Simulation summary

Task: estimate the HSE06@PBE result for AlGaO₃ (aluminum gallium oxide) (R3c).
Answer: calculated minimum direct band gap 6.152 eV
Measurements on AlGaO3 (alloy, R-3c) find a band gap of 6.45 eV (film, XPS energy-loss onset).

Task: estimate the GW (G₀W₀@PBE) result for ordered Sn₀.₂₅Si₀.₇₅ (P4̄m2) (+0.75% [110] uniaxial strain).
Answer: calculated minimum direct band gap 0.847 eV

Task: estimate the HSE06@PBE result for ordered Sn₀.₂₅Ge₀.₅Si₀.₂₅O₂ (C2/m) (+0.5% (001) biaxial strain).
Answer: calculated minimum direct band gap 3.734 eV

Task: estimate the HSE06 hybrid DFT result for HfZr3O8 (C222) (+0.75% biaxial strain in the (001) plane).
Answer: calculated minimum direct band gap 5.673 eV

Q: What does DFT (PBE) give for 24R-ZnS (-1.5% (112̄0) biaxial strain)?
A: The calculated minimum direct band gap is 2.069 eV.
When unstrained ZnS (β, zincblende, F-43m) is measured, the band gap is 3.84 eV.

Q: What does GW (G₀W₀@PBE) give for HfSiO₄ (P4̄m2)?
A: The calculated minimum direct band gap is 3.901 eV.

Q: What does HSE06@PBE give for Ba₂OBr₂ (Cmmm)?
A: The calculated minimum direct band gap is 4.768 eV.

Q: What does GLLB-SC give for rutile MgF₂ (P4₂/mnm) (at p = 2.5 GPa)?
A: The calculated minimum direct band gap is 12.93 eV.
When MgF2 (P42/mnm) at ambient pressure is measured, the band gap is 12.4 eV (reflectance).

Q: What does WC give for Pb₂SiSe₄ (P2₁/c) (+2% [001] uniaxial strain)?
A: The calculated minimum direct band gap is 1.709 eV.

Task: estimate the HSE06@PBE result for In₂NCl (Pmn2₁).
Answer: calculated minimum direct band gap 1.623 eV

Q: What does LDA (VWN) give for ferroelectric LiNbO₃ (R3c) (-3% [11̄00] uniaxial strain)?
A: The calculated minimum direct band gap is 3.495 eV.
As measured, unstrained LiNbO3 (R3c) has a smallest direct gap of 4.3 eV (single crystal, 298 K, direct transition).

Task: estimate the PW91 result for Hf3SiO8 (P2/m).
Answer: calculated minimum direct band gap 3.076 eV

Task: estimate the DFT (PBEsol) result for a sheet of ZnBi2Te4.
Answer: calculated minimum direct band gap 0.999 eV

Q: What does HSE06@PBE give for BaSrZrPbO₆ (F4̄3m)?
A: The calculated minimum direct band gap is 4.321 eV.

Q: What does HSE06@PBE give for In₃Ga₃WO₁₂ (indium gallium tungsten oxide) (R3) (-2% (0001) biaxial strain)?
A: The calculated minimum direct band gap is 3.773 eV.

Task: estimate the HSE06@PBE result for Pb₂BiTaO₆ (lead bismuth tantalum oxide) (Pmm2).
Answer: calculated minimum direct band gap 2.601 eV